{"formula": "RbLiSnAs2", "sg": "C2/m, no. 12", "xc": "hybrid DFT (HSE06)", "theoretical band gap [eV]": 0.61}
{"formula": "CuVO3", "sg": "Cm, no. 8", "xc": "DFT (r2SCAN)", "theoretical band gap [eV]": 1.01}
{"formula": "Ag4Al5", "sg": "P-1, no. 2", "xc": "DFT (r2SCAN)", "theoretical band gap [eV]": 0.00}
{"formula": "NaLi2Cl3", "sg": "I4/mmm, no. 139", "xc": "hybrid DFT (HSE06)", "theoretical band gap [eV]": 7.15}
{"formula": "C8H10CuNS", "sg": "R3, no. 146", "xc": "hybrid DFT (HSE06)", "theoretical band gap [eV]": 3.45}
{"formula": "FeIn2S4", "sg": "Fd-3m", "xc": "hybrid DFT (HSE06)", "theoretical band gap [eV]": 1.63, "experiment": "FeIn2S4 (alloy, Fd-3m): band gap = 1.45 eV (80 K, optical transmission)"}
{"formula": "Li8SbS6", "sg": "R-3, no. 148", "xc": "hybrid DFT (HSE06)", "theoretical band gap [eV]": 0.55}
{"formula": "CdIn4As4S", "sg": "R3m, no. 160", "xc": "GW (G0W0 from HSE06)", "theoretical band gap [eV]": 0.59}
{"formula": "Y2NiGe3", "sg": "P6/mmm", "xc": "DFT (r2SCAN)", "theoretical band gap [eV]": 0.00}
{"formula": "C14H26AuF6N10Ni2O4P", "sg": "P-1, no. 2", "xc": "hybrid DFT (HSE06)", "theoretical band gap [eV]": 3.84}
{"formula": "Fr2AgGa3F12", "sg": "R-3m", "xc": "DFT (r2SCAN)", "theoretical band gap [eV]": 3.20}
{"formula": "BeSnAsP", "sg": "Cc, no. 9", "xc": "GW (G0W0 from r²SCAN)", "theoretical band gap [eV]": 1.58}
{"formula": "Sr2CaLaO4", "sg": "P2/m, no. 10", "xc": "DFT (r2SCAN)", "theoretical band gap [eV]": 0.00}
{"formula": "Ca8Sb5S", "sg": "I-4, no. 82", "xc": "r²SCAN+rVV10", "theoretical band gap [eV]": 0.00}
{"formula": "CsTl2MgCl5", "sg": "Immm, no. 71", "xc": "r²SCAN+rVV10", "theoretical band gap [eV]": 4.10}
{"formula": "LiCuNp2O2Se2", "sg": "P-4m2, no. 115", "xc": "hybrid DFT (HSE06)", "theoretical band gap [eV]": 2.32}